Calculated properties

Crystal, Symmetry, Functional, Result, experiment
BaAu3Ga4, P4/mmm, r²SCAN, colour CIELAB (L*) 87; colour CIELAB (a*) -3; colour CIELAB (b*) 5; colour CIELAB (C*) 6, -
alpha-domeykite (tricopper arsenide), -, r²SCAN, mean Bader charge (Cu) 0.16 e; mean Bader charge (As) -0.47 e, -
orthorhombic La-Cu-Sn compound La2Cu2Sn, Cmmm, r²SCAN, reflectance (450 nm) 51 %; reflectance (550 nm) 49 %; reflectance (633 nm) 49 %; reflectance (650 nm) 49 %, -
hexagonal lithium antimonide, -, r²SCAN, volume 20 Å³/atom, volume 19.88 Å³/atom (diffraction)
La6Y5Mg, Immm, r²SCAN, resistivity times mean free path along worst axis 30.8 ×10⁻¹⁶ Ω m², -
triclinic W2Mn2LaSr3O12, P1, HSE06, sizes of the largest moments within atomic spheres (Mn) 4.17 μB; sizes of the largest moments within atomic spheres (W) 0.38 μB, -
trigonal Ti3CSbN, P-3m1, r²SCAN, width of hyperbolic range 0.00 eV; mean interband ε2 from 800 to 2500 nm 43, -
tetragonal cesium silver fluoride (Cs2AgF5), P4/mmm, HSE06, sizes of the largest moments within atomic spheres (F) 0.11 μB, -
rhombohedral Sr-Ca-Mg-Ag compound SrCaMg2Ag4, R-3m, r²SCAN, unscreened plasma energy of free electrons 6.00 eV; least unscreened plasma energy over polarisations 4.45 eV; lowest plasmon 8.29 eV; plasmonic quality −ε1/ε2 at 633 nm 1.9; sunlight absorbed by an opaque piece 21 %; daylight through a 10 nm film 50 %, -
tetragonal scandium nickel iridium germanide (Sc2Ni3IrGe4), P-4m2, r²SCAN, mean Bader charge (Sc) 1.63 e; mean Bader charge (Ni) -0.51 e; mean Bader charge (Ir) -1.11 e; mean Bader charge (Ge) -0.16 e, -
Au13Al5, C2/m, r²SCAN, nearest neighbours (Au–Al) 2.57 Å, -
AcTeCl, P4/nmm, r²SCAN+rVV10 shifted to the HSE06 gap, refractive index at 589 nm (across c) 2.80; refractive index at 589 nm (along c) 2.57, -